r²SCAN gives ZnGa4Bi in C2/m, monoclinic a unscreened plasma energy of free electrons of 3.25 eV, a least unscreened plasma energy over polarisations of 2.65 eV, a lowest plasmon of 13.51 eV, a plasmonic quality −ε1/ε2 at 633 nm of 0.15, a sunlight absorbed by an opaque piece of 31 % and a daylight through a 10 nm film of 9 %.
r²SCAN+U shifted to the HSE06 gap gives RbFeF4 in Pmmn a refractive index at 589 nm (along a) of 1.53, a refractive index at 589 nm (along b) of 1.53 and a refractive index at 589 nm (along c) of 1.57.
r²SCAN predicts that Y5PtCu4 in P4/mmm, tetragonal has a bulk modulus of 82 GPa.
r²SCAN predicts that YGa2 in P6/mmm, hexagonal has a shear modulus of 63.4 GPa, a Young's modulus of 151 GPa, a Poisson ratio of 0.19, a density of 6.07 g/cm³, a hydrostatic bulk modulus of 79.7 GPa and a universal anisotropy index of 0.16.
r²SCAN predicts that Ca3Mn3N5 in P-1, triclinic has an electron effective mass of 3.50 electron masses.
r²SCAN predicts that ordered LaIn0.25Al0.75 in R-3m, rhombohedral has a unscreened plasma energy of free electrons of 3.10 eV, a least unscreened plasma energy over polarisations of 2.99 eV, a lowest plasmon of 11.84 eV, a plasmonic quality −ε1/ε2 at 633 nm of 0.19, a sunlight absorbed by an opaque piece of 38 % and a daylight through a 10 nm film of 18 %.
r²SCAN+rVV10 gives cobalt monoselenide in Pmmn, orthorhombic a volume of 19.1 Å³ per atom. Experimentally, CoSe (P63/mmc) has a volume of 15.12 Å³/atom (diffraction).
r²SCAN predicts that YScAg4 in Cmmm has a permittivity at 633 nm (ε1) of 2.9 and a permittivity at 633 nm (ε2) of 20.